Formula  Space group  System  observed  Theory  Result
cubic Cs2PCl7  Fm-3m  -  -  r2SCAN+rVV10 shifted to the HSE06 gap  static refractive index n(0) 2.10; ion-clamped dielectric constant 4.42; RI at 589 nm 2.56; lowest photon energy with direct absorption coefficient α_dir ≥ 1 μm⁻¹ 2.35 eV; calculated absorption threshold measured from the band-gap energy 0.47 eV; lowest photon energy with direct absorption coefficient α_dir ≥ 10 μm⁻¹ 2.47 eV
Mn5(HPO4)2(PO4)2·4H2O  C2/c  -  volume = 9.71 Å³/atom (298 K, diffraction)  r2SCAN+U  volume 9.7 Å³/atom
triclinic C2H10K4N2OPbSe4  P-1  -  -  HSE06 hybrid DFT  calculated energy band gap 2.23 eV
La4RhSi  C2/c  -  -  r2SCAN meta-GGA  nearest-neighbour bond length d(La–Rh) 2.77 Å; nearest-neighbour bond length d(La–Si) 3.17 Å
BaSr2Au8Sn3  C2/m  119Sn Mössbauer spectrum  -  r2SCAN meta-GGA  mean isomer shift δ with respect to CaSnO3 or SnO2 1.98 mm/s
orthorhombic LuY7O12  I2_12_12_1  -  -  r2SCAN shifted to the HSE06 gap  static refractive index n(0) 1.89; ion-clamped dielectric constant 3.57; RI at 589 nm 1.92; double refraction at long wavelengths 0.001; birefringence Δn at 589 nm 0.001; Abbe number (νd) 45
monoclinic Tl2AcPu3O12  C2/m  -  -  r2SCAN+U  calculated minimum vertical gap between the valence and conduction bands 1.50 eV; calculated fundamental gap including spin–orbit effects 1.22 eV
MgHgSi2P4  I-4  -  -  r2SCAN meta-GGA  basal-plane hole effective mass 0.77 m₀; m*h,∥c 0.91 m₀